La5AgPb3 (P63/mcm): calculated and measured properties

Lattice constant a: calculated: DFT (r2SCAN) 9.846 Å | measured: 9.774 Å (powder X-ray diffraction)
Lattice constant c: calculated: DFT (r2SCAN) 6.998 Å | measured: 6.89 Å (powder X-ray diffraction)
Debye temperature: calculated: DFT-PBEsol 175.3 K; DFT (r2SCAN) 180.1 K; SevenNet-0 (machine-learned potential) 111.7 K | measured: 142 K (from the low-temperature heat capacity, on a single crystal); 158.3 K (single crystal, calorimetric, T^3 term of the specific heat)